Simulation summary

Calculations on rhombohedral lanthanum aluminate (space group R$\bar{3}$c, No. 167) (-0.8% [0001] uniaxial strain) with r²SCAN yield an a-axis length of 5.377 angstrom, a unit-cell edge length c of 13.01 angstrom, a mass per unit volume of 6.545 g cm⁻³, an avg. NN distance r$_{NN}$ of 2.025 angstrom, a shortest O nearest-neighbour distance of 1.900 angstrom and a longest O bond length in the first coordination shell of 1.900 angstrom. Measurements on unstrained LaAlO3 (perovskite, R-3c) find a = 3.78 Å. Measurements on unstrained LaAlO3 (pseudocubic perovskite, R-3c) find a density of 6.51 g/cm³ (single crystal, 298 K).
With r²SCAN, we obtain for Cu10InSn (space group C2/m) (-1.6% biaxial strain in the (010) plane) an a-axis length of 7.616 angstrom, a cell parameter along the b axis of 7.852 angstrom, a unit-cell edge length c of 5.522 angstrom, a mass per unit volume of 9.303 g cm⁻³, an avg. NN distance r$_{NN}$ of 2.516 angstrom and a shortest Sn nearest-neighbour distance of 2.613 angstrom.
Calculations on K2ThCu2S4 (space group C2/m) (+1% biaxial strain in the (100) plane) with r²SCAN yield an a-axis length of 14.51 angstrom, a cell parameter along the b axis of 4.053 angstrom, a unit-cell edge length c of 7.694 angstrom, a mass per unit volume of 4.439 g cm⁻³, an avg. NN distance r$_{NN}$ of 2.592 angstrom and a shortest K nearest-neighbour distance of 3.189 angstrom. In the lab, K2ThCu2S4 (C2/m) shows a = 14.522, b = 4.026, c = 7.566 Å (on the paper's own axes).
Calculations on In2SeS (space group Cm) (+1% uniaxial strain along [010]) with r2SCAN+D3(BJ) yield an a-axis length of 11.61 angstrom, a cell parameter along the b axis of 4.065 angstrom, a mass per unit volume of 5.565 g cm⁻³, an avg. NN distance r$_{NN}$ of 2.590 angstrom, a shortest Se nearest-neighbour distance of 2.663 angstrom and a mean strain normal to the load axis of -0.478 %.
With r²SCAN, we obtain for rock-salt BaO (space group Fm-3m) (at 2 GPa) an a-axis length of 5.497 angstrom, a mass per unit volume of 6.132 g cm⁻³, an avg. NN distance r$_{NN}$ of 2.748 angstrom, a shortest O nearest-neighbour distance of 2.748 angstrom, a longest O bond length in the first coordination shell of 2.748 angstrom and a volume change of -2.450 %. In the lab, BaO (Fm-3m) at ambient pressure shows a = 5.52 Å and a density of 5.992 g/cm³.
Calculations on TaNiGe (space group P$\bar{6}$2m, No. 189) with r²SCAN yield an a-axis length of 6.261 angstrom, a unit-cell edge length c of 3.727 angstrom, a mass per unit volume of 12.29 g cm⁻³ and an avg. NN distance r$_{NN}$ of 2.475 angstrom.
Calculations on NbTa5 (space group Cmmm) with r²SCAN yield an a-axis length of 3.301 angstrom, a cell parameter along the b axis of 14.04 angstrom, a unit-cell edge length c of 4.674 angstrom, a mass per unit volume of 15.30 g cm⁻³, an avg. NN distance r$_{NN}$ of 2.856 angstrom and an avg. distance from Ta to its 8 NNs of 2.863 angstrom.
With r²SCAN, we obtain for TiNb$_{5}$ (space group Cmmm, No. 65) an a-axis length of 4.643 angstrom, a cell parameter along the b axis of 13.95 angstrom, a unit-cell edge length c of 3.305 angstrom, a mass per unit volume of 7.947 g cm⁻³, an avg. NN distance r$_{NN}$ of 2.829 angstrom and a shortest Ti nearest-neighbour distance of 2.850 angstrom.
Calculations on Zn3CdSSe2Te (space group P1) (+0.8% uniaxial strain along [001]) with r²SCAN yield an a-axis length of 5.820 angstrom, a cell parameter along the b axis of 5.826 angstrom, a unit-cell edge length c of 7.142 angstrom, a mass per unit volume of 5.253 g cm⁻³, an avg. NN distance r$_{NN}$ of 2.447 angstrom and a shortest Zn nearest-neighbour distance of 2.356 angstrom.
With rVV10, we obtain for SnPtS$_{2}$Te$_{2}$ (space group P3m1, No. 156) an a-axis length of 3.961 angstrom, a unit-cell edge length c of 11.32 angstrom, a mass per unit volume of 6.838 g cm⁻³ and an avg. NN distance r$_{NN}$ of 2.710 angstrom.
With r²SCAN, we obtain for InAlSb$_{2}$ (space group P3m1, No. 156) an a-axis length of 4.486 angstrom, a unit-cell edge length c of 7.403 angstrom, a mass per unit volume of 4.958 g cm⁻³, an avg. NN distance r$_{NN}$ of 2.719 angstrom, a shortest Sb nearest-neighbour distance of 2.681 angstrom and a longest Sb bond length in the first coordination shell of 2.839 angstrom.
With r²SCAN, we obtain for MgRhZn (space group I4mm, No. 107) an a-axis length of 3.138 angstrom, a unit-cell edge length c of 9.065 angstrom, a mass per unit volume of 7.164 g cm⁻³ and an avg. NN distance r$_{NN}$ of 2.607 angstrom.
With r2SCAN+D3(BJ), we obtain for Sb$_{2}$AsS$_{2}$ (space group C2/m, No. 12) (1 GPa) an a-axis length of 10.73 angstrom, a cell parameter along the b axis of 3.935 angstrom, a unit-cell edge length c of 12.34 angstrom, a mass per unit volume of 5.354 g cm⁻³, an avg. NN distance r$_{NN}$ of 2.459 angstrom and a shortest S nearest-neighbour distance of 2.436 angstrom. As measured, Sb2AsS2 (pääkkönenite, C2/m) at ambient pressure has a density of 5.21 g/cm³ (X-ray density).
Calculations on magnesium orthogermanate (space group Imma, No. 74) (8 GPa) with r²SCAN yield an a-axis length of 5.739 angstrom, a cell parameter along the b axis of 11.61 angstrom, a unit-cell edge length c of 8.232 angstrom, a mass per unit volume of 4.488 g cm⁻³, an avg. NN distance r$_{NN}$ of 1.842 angstrom and a shortest O nearest-neighbour distance of 1.741 angstrom. In the lab, Mg2GeO4 (olivine, Pnma) at ambient pressure shows a density of 4.029 g/cm³ (single crystal, 298 K).
Calculations on Ta$_{2}$NbB$_{6}$ (space group P6/mmm, No. 191) with r²SCAN yield an a-axis length of 5.359 angstrom, a unit-cell edge length c of 3.312 angstrom, a mass per unit volume of 10.48 g cm⁻³ and an avg. NN distance r$_{NN}$ of 1.997 angstrom.
Calculations on RhO$_{2}$F$_{6}$ (space group P$\bar{1}$, No. 2) (8 GPa) with rVV10 yield an a-axis length of 4.562 angstrom, a cell parameter along the b axis of 4.689 angstrom, a unit-cell edge length c of 4.757 angstrom, a mass per unit volume of 4.263 g cm⁻³, an avg. NN distance r$_{NN}$ of 1.718 angstrom and a shortest Rh nearest-neighbour distance of 1.865 angstrom.
With r²SCAN, we obtain for PdPtSb2 (space group P-3m1) an a-axis length of 4.127 angstrom, a unit-cell edge length c of 5.637 angstrom, a mass per unit volume of 10.88 g cm⁻³, an avg. NN distance r$_{NN}$ of 2.756 angstrom and an avg. distance from Pd to its 8 NNs of 2.800 angstrom.
Calculations on magnesium cyanamide (space group P6$_{3}$/mmc, No. 194) with r²SCAN yield an a-axis length of 3.254 angstrom, a unit-cell edge length c of 9.422 angstrom, a mass per unit volume of 2.473 g cm⁻³, an avg. NN distance r$_{NN}$ of 1.467 angstrom, a shortest N nearest-neighbour distance of 1.226 angstrom and a longest N bond length in the first coordination shell of 1.226 angstrom.
With r²SCAN, we obtain for Zn$_{2}$Cu (space group P4/nmm, No. 129) (-1.2% (001) biaxial strain) an a-axis length of 2.776 angstrom, a unit-cell edge length c of 10.16 angstrom, a mass per unit volume of 8.246 g cm⁻³, an avg. NN distance r$_{NN}$ of 2.559 angstrom, a shortest Cu nearest-neighbour distance of 2.482 angstrom and a longest Cu bond length in the first coordination shell of 2.776 angstrom. Experiment gives unstrained Zn2Cu (danbaite, cubic) a density of 7.36 g/cm³ (calculated from cell, X-ray).
Calculations on Ti3S3Se2Te (space group R3) (at 1 GPa) with r2SCAN+D3(BJ) yield an a-axis length of 6.035 angstrom, a unit-cell edge length c of 17.89 angstrom, a mass per unit volume of 4.640 g cm⁻³, an avg. NN distance r$_{NN}$ of 2.468 angstrom, a shortest Se nearest-neighbour distance of 2.559 angstrom and a longest Se bond length in the first coordination shell of 2.559 angstrom.
Calculations on SrY$_{2}$F$_{8}$ (space group C2/m, No. 12) (-1.5% [001] uniaxial strain) with r²SCAN yield an a-axis length of 6.904 angstrom, a cell parameter along the b axis of 10.28 angstrom, a unit-cell edge length c of 4.141 angstrom, a mass per unit volume of 4.817 g cm⁻³, an avg. NN distance r$_{NN}$ of 2.272 angstrom and a shortest Sr nearest-neighbour distance of 2.535 angstrom.
With r²SCAN, we obtain for ScAgCuIn (space group F$\bar{4}$3m, No. 216) an a-axis length of 6.566 angstrom, a mass per unit volume of 7.773 g cm⁻³ and an avg. NN distance r$_{NN}$ of 2.843 angstrom.
With PBEsol, we obtain for Au$_{2}$HPS$_{4}$ (space group P1, No. 1) (remark: doubtful) an a-axis length of 5.878 angstrom.
With HSE06, we obtain for Ba$_{4}$SeS$_{2}$Te (space group Pmmm, No. 47) an a-axis length of 4.685 angstrom, a cell parameter along the b axis of 6.661 angstrom, a unit-cell edge length c of 9.397 angstrom, a mass per unit volume of 4.643 g cm⁻³ and an avg. NN distance r$_{NN}$ of 3.280 angstrom.
Calculations on chalcopyrite zinc germanium phosphide (-0.5% (001) biaxial strain) with r²SCAN yield an a-axis length of 5.420 angstrom, a unit-cell edge length c of 10.78 angstrom, a mass per unit volume of 4.196 g cm⁻³, an avg. NN distance r$_{NN}$ of 2.336 angstrom, a shortest Zn nearest-neighbour distance of 2.354 angstrom and a longest Zn bond length in the first coordination shell of 2.354 angstrom. As measured, unstrained ZnGeP2 (chalcopyrite, I-42d) has a = 5.46, c = 10.76 Å and a density of 4.04 g/cm³ (298 K).
With r²SCAN, we obtain for Pb$_{2}$Fe$_{2}$OS$_{2}$F$_{2}$ (space group I4/mmm, No. 139) an a-axis length of 3.993 angstrom, a unit-cell edge length c of 18.60 angstrom, a mass per unit volume of 7.213 g cm⁻³, an avg. NN distance r$_{NN}$ of 2.365 angstrom, a shortest Fe nearest-neighbour distance of 1.996 angstrom and a longest Fe bond length in the first coordination shell of 1.996 angstrom.
Calculations on Hg$_{2}$SeTe (space group R3m, No. 160) with r²SCAN yield an a-axis length of 4.514 angstrom, a unit-cell edge length c of 44.16 angstrom, a mass per unit volume of 7.770 g cm⁻³, an avg. NN distance r$_{NN}$ of 2.734 angstrom, a shortest Se nearest-neighbour distance of 2.668 angstrom and a longest Se bond length in the first coordination shell of 2.728 angstrom.
Calculations on NaYOsH$_{6}$ (space group F$\bar{4}$3m, No. 216) (8 GPa) with r²SCAN yield an a-axis length of 6.819 angstrom, a mass per unit volume of 6.456 g cm⁻³, an avg. NN distance r$_{NN}$ of 1.857 angstrom, a shortest Os nearest-neighbour distance of 1.699 angstrom, a longest Os bond length in the first coordination shell of 1.699 angstrom and a volume change of -8.697 %.
With r²SCAN, we obtain for ZrGaAl$_{2}$ (space group I4/mmm, No. 139) (15 GPa) an a-axis length of 3.782 angstrom, a unit-cell edge length c of 8.755 angstrom, a mass per unit volume of 5.700 g cm⁻³, an avg. NN distance r$_{NN}$ of 2.674 angstrom, a shortest Ga nearest-neighbour distance of 2.674 angstrom and a longest Ga bond length in the first coordination shell of 2.892 angstrom.
With r²SCAN, we obtain for chalcopyrite AgAlS2 (space group I-42d) an a-axis length of 5.723 angstrom, a unit-cell edge length c of 10.34 angstrom, a mass per unit volume of 3.903 g cm⁻³ and an avg. NN distance r$_{NN}$ of 2.333 angstrom. Experimentally, it has a = 5.695, c = 10.26 Å and a density of 3.94 g/cm³ (chalcopyrite).
With r²SCAN, we obtain for LaAuAgGe$_{2}$ (space group I$\bar{4}$m2, No. 119) an a-axis length of 4.398 angstrom, a unit-cell edge length c of 10.79 angstrom, a mass per unit volume of 9.378 g cm⁻³ and an avg. NN distance r$_{NN}$ of 2.709 angstrom.
With r²SCAN, we obtain for GaAl3PSb3 (space group Cm) an a-axis length of 14.04 angstrom, a cell parameter along the b axis of 4.235 angstrom, a unit-cell edge length c of 7.344 angstrom, a mass per unit volume of 4.226 g cm⁻³, an avg. NN distance r$_{NN}$ of 2.524 angstrom and a lattice angle β of the conventional cell of 100.1 degrees.